DFT results

Within PBEsol, trigonal Co5Pd in P-3m1 (at 5 GPa) (remark: without LO-TO splitting) is found to have a highest zone-center phonon of 293 cm-1.
Within PBEsol, tetragonal La2W4PbSiGe2C2 in I4mm is found to have a transverse speed of sound in a polycrystal of 2.882 km/s and an elastic Debye temperature of 369.2 K.
Within HSE06, cubic Sr3AlO in Pm-3m is found to have a formation energy of -1.15 eV/atom.
Within MS2, cubic Au7Zn in Fm-3m is found to have a formation energy of -0.06 eV/atom.
tetragonal Y2SiS in P4/mmm (on the lattice of Y2SiSe) was studied in HSE06, where its lowest optical phonon at the zone centre (negative if imaginary) equals 105.1 cm⁻¹.
Within PET-OMat-S+D3(BJ) (machine-learned potential), orthorhombic GaAl2P3 in Imm2 (-1% uniaxial strain along [100]) is found to have a mean lattice thermal conductivity at 300 K of 41.03 W/(m K) and a mean lattice thermal conductivity at 300 K with a single isotope of each element of 41.96 W/(m K).
Ba2CuAuO4 in P4/mmm (-2% biaxial strain in the (100) plane) was studied in r2SCAN (remark: without LO-TO splitting), where its highest zone-center phonon equals 620 cm-1.
monoclinic Li2ZnGeS2Se2 in C2 was studied in r2SCAN (remark: without LO-TO splitting), where its highest zone-center phonon equals 393 cm-1.
Within MS-PBEl, β-TiBr3 (at 1 GPa) (remark: doubtful: the k-mesh, or the interpolation on it, may be too coarse) is found to have a density of states within about 0.2 eV of the Fermi level of 0.508 states/eV per atom, a spin polarisation near the Fermi level of 46.17 % and a largest spin moment on one atom of 0.145 μB.
orthorhombic CoNiAgIr in Pmm2 (-1% uniaxial strain along [010]) was studied in r2SCAN (remark: without LO-TO splitting), where its highest zone-center phonon equals 252 cm-1.
tetragonal AgLiCdSiS4 in I-4 was studied in HSE06, where its calculated smallest direct gap equals 3.124 eV, its hole mass (harmonic mean over directions) equals 1.085 m_e, its shear modulus (Hill average) equals 20.48 GPa, its Young's modulus (Hill average) equals 54.18 GPa, its elastic constant C11 equals 74.21 GPa and its elastic constant C12 equals 48.33 GPa.
Within MACE-MPA-0 (machine-learned potential), tetragonal CoSn2 in I4/mcm is found to have a volume of 18.6 Å³/atom. When CoSn2 (I4/mcm) is measured, the volume is 18.42 Å³/atom (diffraction).
Within LDA, cubic Ba2TiSnO6 in Fm-3m is found to have a formation energy of -3.04 eV/atom.
Li2MgGeTe4 in I-4 (-1% biaxial strain in the (001) plane) was studied in r²SCANh, where its calculated band gap equals 1.98 eV.
hexagonal Zr6NiIn2 in P-62m was studied in PBEsol, where its calculated band gap equals 0.00 eV.
Within HSE06+D3, trigonal InGaSeTe in P3m1 (-1.5% biaxial strain in the (0001) plane) (remark: without LO-TO splitting) is found to have a highest zone-center phonon of 264 cm-1.
Within r2SCAN, cubic Co7Al in Fm-3m (+0.75% uniaxial strain along [001]) (remark: without LO-TO splitting) is found to have a highest zone-center phonon of 379 cm-1.
Within PBEsol+D3(BJ), tetragonal SnO2 in I-4 is found to have a calculated band gap of 2.36 eV. Measurements on SnO2 (phase not stated) find a band gap of 3.5 eV (before swift heavy ion irradiation).
Within optPBE-vdW, HfTiZr2N in Pmmm is found to have a volume of 17.6 Å³/atom.
trigonal Ti2PtAl3 in P3m1 was studied in PET-OMat-S (machine-learned potential), where its bulk modulus equals 111 GPa.
Within r²SCAN+SOC, PbFCl-type PbFBr (on the lattice of PbFCl) is found to have a calculated smallest direct gap of 2.665 eV.
hexagonal In2As in P63/mmc was studied in r2SCAN, where its lowest optical phonon at the zone centre (negative if imaginary) equals -77.94 cm⁻¹.
Within r2SCAN, monoclinic ordered Mg0.75Zn0.25Cl2 in C2 (remark: doubtful: it relaxed to a cell whose proportions differ from the given one's by over 8%) is found to have a static dielectric constant of 4.2.
orthorhombic TiTaMo2 in Pmmm was studied in PBEsol, where its formation energy equals -0.07 eV/atom.
Within DD-r²SCANH, tetragonal Mg2GeSiP4 in I-4 is found to have a calculated smallest direct gap of 2.311 eV.
Zn5S3SeTe in R3m (+3% biaxial strain in the (10-10) plane) was studied in HSE06, where its volume equals 23.1 Å³/atom.
orthorhombic Mo2CoB2 in Immm was studied in optPBE-vdW (remark: doubtful: it includes the strain energy of another functional's geometry), where its formation energy equals -0.45 eV/atom.
Within HSE06, CaIrO3-type MgSiO3 (+2% uniaxial strain along [010], other dimensions held) is found to have a calculated smallest direct gap of 6.749 eV. Measurements on unstrained MgSiO3 (enstatite, Pbca) find a band gap of 8.8 eV (300 K, normal-incidence specular reflectance).
BAl6Sb6As in R3m was studied in PET-OMAD-S (machine-learned potential), where its formation energy equals -0.01 eV/atom.
RbTaF6 in Fm-3m (+2% uniaxial strain along [001]) was studied in WC, where its energy relative to the unstrained cell equals 1.188 meV/atom and its uniaxial stress, positive in tension equals 0.635 GPa.
Within PBEsol, Ti3Pt3Pb2Si in P3m1 (on the lattice of Ti3Pt3Ge2Si) is found to have a calculated smallest direct gap of 1.255 eV.
Within r2SCAN, Zn3Se2O in Cmc21 is found to have a volume of 18.3 Å³/atom.